Computed values

compound	space group	case	expt.	functional	remark	result
Sc2TiSnN	#123	point defect O_N, 1 out of 6	-	DFT-PBEsol	-	substitution energy -1.60 eV
FeNiTe	#164	nanosheet, 1-layer	-	r2SCAN+rVV10	-	density of states within about 0.2 eV of the Fermi level 0.557 states/eV per atom; spin polarisation near the Fermi level -4.17 %
Ca2PdZn4Si3	#115	point defect Al_Zn (site 1 of 3), 1 out of 12	-	DFT-r2SCAN	-	substitution energy -0.03 eV
Ba2Mg2ScBi4(001) surface	#12	7.2 Å slab	-	DFT (LDA)	doubtful	density of states within about 0.2 eV of the Fermi level 0.504 states/eV per atom
Sr2PbGe2	#65	-	-	MVS	-	density of states within about 0.4 eV of the Fermi level 0.311 states/eV per atom
Tl2HgSiTe4	#121	neutral point defect V_Si, 32-atom supercell, elemental reference states	-	DFT-PBEsol	-	defect formation energy 1.92 eV
CoPt2Ge4	C2/m	-	-	DFT-PBEsol	-	volume 15.7 Å³ per atom
Y2Ge5(100) surface	#59	9.7 Å slab	-	vdW-DF-cx	doubtful: it includes the strain energy of another functional's geometry	surface energy 1.23 J/m²
Ge5Si	#10	neutral point defect V_Ge (site 1 of 5), 72-atom supercell, Si-rich conditions	-	DFT-PBEsol	doubtful	defect formation energy 2.41 eV
Sr2In3Bi2	C2/m	(110) surface, 9.5 Å film	-	HSE12+SOC	-	theoretical band gap 0.00 eV
Mg5Pt6Al	#71	-	-	r2SCAN+SOC	-	density of states within about 0.4 eV of the Fermi level 0.208 states/eV per atom
Co(0001) surface	#166	14.7 Å slab	-	DFT-PBEsol	-	net moment 1.70 μB per atom
MgCd2SnO4	#38	neutral point defect Mg_Cd, supercell of 32 atoms	-	rVV10	-	theoretical gap between filled and empty levels 0.864 eV
CdHg2ZnTe4	#160	neutral point defect Hg_Te (next to 3 Cd and 1 Hg), 32-atom supercell, elemental reference states	-	DFT-PBEsol	-	defect formation energy 1.71 eV
Ag2Sn	#12	point defect Si_Sn, 1 out of 12	-	DFT-HSE06	-	density of states within about 0.4 eV of the Fermi level 0.284 states/eV per atom
Pb4SnS2Se3	#8	-	-	DFT-PBEsol	doubtful: it relaxed to a cell whose proportions differ from the given one's by over 8%	shear modulus (Hill average) 31.42 GPa; Young's modulus (Hill average) 79.40 GPa; elastic constant C11 95.82 GPa; elastic constant C12 28.64 GPa; elastic constant C13 43.63 GPa; elastic constant C33 80.56 GPa
HfZrSSe3	#164	point defect Bi_Hf, 1 out of 8	-	r2SCAN+D3(BJ)	-	lattice constant a 3.763 Å; lattice constant c 24.34 Å; mean distance from the doped site to its 6 nearest neighbours 2.772 Å; change in volume per atom 0.821 %
V5Al2(001) surface	#12	13.2 Å slab	-	DFT-HSE06	-	work function 3.53 eV
BaAuCu	#187	point defect Cd_Au, 1 out of 8	-	DFT-PBEsol	doubtful	density of states within about 0.4 eV of the Fermi level 0.436 states/eV per atom
SrZnSn2(010) surface	#11	11.3 Å slab	-	r2SCAN+SOC	-	work function 3.92 eV
Sc3RuAl3Sn2	P-62m	(10-10) surface, 18.0 Å film	-	vdW-DF-cx	-	work function 3.26 eV
CaSn2Te3	P-3m1	(10-10) surface, 7.7 Å film	-	DFT-PBEsol	-	ionization potential 4.79 eV
TiCrN	#129	-	-	PET-OMat-S (machine-learned potential)	-	shear modulus (Hill average) 147.0 GPa; Young's modulus (Hill average) 365.4 GPa; elastic constant C11 418.0 GPa; elastic constant C12 139.9 GPa; elastic constant C13 134.3 GPa; elastic constant C33 483.5 GPa
CoIrSb2O8	#2	-	-	DFT-r2SCAN	-	density of states within about 0.4 eV of the Fermi level 0.429 states/eV per atom
Ru3Rh2CoAl6	#71	neutral point defect V_Rh, supercell of 24 atoms	-	BLYP	-	density of states within about 0.4 eV of the Fermi level 0.403 states/eV per atom
Ba2IrRh3Ga10	#8	-	-	DFT-r2SCAN	-	density 7.627 g/cm³; mean distance to the nearest neighbour 2.566 Å; lattice constant a 11.49 Å; lattice constant b 7.121 Å; lattice constant c 8.432 Å; β of the conventional cell 111.6 °
RbLiO(010) surface	#62	8.7 Å slab	-	DFT-PBEsol	-	surface energy 0.62 J/m²
Ti3ZnAl2	P4/mmm	-	-	DFT-r2SCAN	-	energy of formation -0.38 eV per atom
CsAgO	#139	-	a = 10.243, c = 6.168 Å (diffraction); CsAgO (KAgO type, I-4): density 5.26 g/cm³ (X-ray density)	DFT-HSE06	-	lattice constant a 10.36 Å; lattice constant c 6.223 Å; density 5.109 g/cm³; mean distance to the nearest neighbour 2.372 Å; mean distance from Ag to its 2 nearest neighbours 2.054 Å
BaMg2S3(010) surface	#71	12.9 Å slab	-	HSEsol	-	theoretical smallest direct gap 2.706 eV
MgCd2S3	#8	neutral point defect V_Cd (site 2 of 4), supercell of 36 atoms	-	DFT-r2SCAN	-	mean outward shift of the defect site's first shell of neighbours -0.035 Å; largest shift of a host atom 0.056 Å
Nb(111) surface	#227	15.4 Å slab	Nb (bcc, Im-3m): work function 4.36 eV (single crystal, (111) face)	vdW-DF2	-	work function 4.56 eV